Simulation summary

* paraelectric LiNbO3 (R-3c): r2SCAN volume 10.6 Å³ per atom [measured: volume = 10.29 Å³/atom (diffraction)]